Computed values

With EAM (force field), we obtain for Zr4Mo (C2/m) an atomic volume of 21.2 Å³/atom.
With DFT (PBEsol), we obtain for ordered Cs<sub>0.4</sub>Li<sub>0.6</sub>I (C2/m) an atomic volume of 37.3 Å³/atom.
With hybrid DFT (HSE06), we obtain for SrPd<sub>3</sub>PtAg (R3m) an atomic volume of 18.6 Å³/atom.
Calculations on HgRhNiIn (F-43m) with hybrid DFT (HSE06) yield an atomic volume of 15.9 Å³/atom.
With hybrid DFT (HSE06), we obtain for ordered Ba<sub>2</sub>Sb<sub>0.5</sub>As<sub>0.5</sub> (P4/mmm) an atomic volume of 43.2 Å³/atom.
Calculations on Th<sub>3</sub>S<sub>3</sub>H<sub>3</sub>IBr<sub>2</sub> (Cm) with SevenNet-0+D3(BJ) (machine-learned potential) (remark: doubtful: it relaxed to a cell whose proportions differ from the given one's by over 8%) yield an atomic volume of 22.0 Å³/atom.
In the lab, unstrained YSi2 (P6/mmm) shows a volume of 17.53 Å³/atom (diffraction). Calculations on YSi2 (P6/mmm) (-0.8% uniaxial strain along [0001]) with DFT (PBEsol) yield an atomic volume of 18.5 Å³/atom.
Calculations on Ta<sub>2</sub>NbVN<sub>4</sub> (Pmm2) with HSEsol yield an atomic volume of 10.0 Å³/atom.